Simulation summary

We ran r²SCAN on orthorhombic Ti-Mo compound Ti3Mo [Immm] and found that its density of states within about 0.2 eV of the Fermi energy is 1.195 states/eV per atom and its average Fermi velocity is 2.804 10⁵ m/s.
We ran GGA-PBEsol on tetragonal Fr2K2OCl2 [I4/mmm] and found that its lowest q = 0 optical phonon frequency ν_opt (minus sign if imaginary) is 27.51 1/cm.
When orthorhombic Pt-Au compound Pt5Au [Cmmm] is calculated with MACE-MPA-0 (machine-learned potential) (remark: without LO-TO splitting), the highest phonon wavenumber at q = 0 (without LO–TO splitting) is 167 1/cm.
When tetragonal Ca-Ag-Cu compound CaAgCu [P4/nmm] is calculated with GGA-PBEsol, the (ρλ)_c is 32.46 10⁻¹⁶ Ω m².
When SrY2F8 [C2/m] is calculated with r²SCAN, the formation energy is -4.42 eV/atom.
When hexagonal Sc5C3N [P63mc] is calculated with GGA-PBEsol, the average volume per atom is 15.2 Å3/atom.
When hexagonal YScCO [P63mc] (on the lattice of YAlCO) is calculated with GGA-PBEsol (remark: without LO-TO splitting), the highest phonon wavenumber at q = 0 (without LO–TO splitting) is 742 1/cm.
When trigonal lithium metaniobate (-1% biaxial strain in the (11-20) plane) is calculated with r²SCAN (remark: without LO-TO splitting), the highest phonon wavenumber at q = 0 (without LO–TO splitting) is 894 1/cm. When unstrained LiNbO3 (R-3) is measured, the highest zone-centre phonon is 738 cm⁻¹ (powder, Raman scattering).